Simulation summary

compound	space group	system	method	computed band-gap energy [eV]	experiment
Sc3Ga	-	(10-10) film, about 11 Å thick, with Mg for the outermost Sc	HSE06	0.0	-
Cu<sub>2</sub>ZnAl<sub>2</sub>(100) surface	Pmmn, no. 59	8.1 Å film	optB86b-vdW	0.0	-
NbPd<sub>2</sub>(110) surface	I4/mmm, no. 139	9.4 Å film	HSE06	0.0	-
Zr3Cr2N5	C2/m	(100) surface, 8.8 Å film	r2SCAN	0.0	-
SrZnBiH(11-20) surface	P3m1, no. 156	13.5 Å film	HSE06	1.7	-
MgTaGe	P4/nmm	(100) surface, 11.9 Å film	r2SCAN	0.0	-
Hf<sub>5</sub>C<sub>4</sub>N(100) surface	C2/m, no. 12	14.1 Å film	GAM	0.0	-
Mg<sub>8</sub>LaSb<sub>6</sub>	R-3, no. 148	-	LDA	0.0	-
Hf<sub>2</sub>S<sub>3</sub>	C2/m, no. 12	-	SG4	0.0	-
RhCo	P-3m1, no. 164	-	LDA	0.0	-
Hf<sub>4</sub>ZrSe<sub>10</sub>	C2/m, no. 12	-	r2SCAN+D3(BJ)-ATM	0.7	-
La<sub>2</sub>ScTiO<sub>6</sub>	P2<sub>1</sub>/c, no. 14	-	HSEsol	2.0	-
BaPt<sub>4</sub>Al<sub>4</sub>	-	(101) film, about 8 Å thick (on the ordered crystal's own axes), with In for the outermost Al	LDA	0.0	-
Cu<sub>2</sub>MnGeS<sub>4</sub>	Fmm2, no. 42	-	PBEsol	0.0	Cu2MnGeS4 (orthorhombic wurtz-stannite, Pmn21): band gap = 2.21 eV (powder, diffuse reflectance UV-vis-NIR)
GeC	P-6m2, no. 187	-	HISS	1.6	-
L12-ordered AgCu<sub>3</sub>	-	-	LDA (VWN)	0.0	-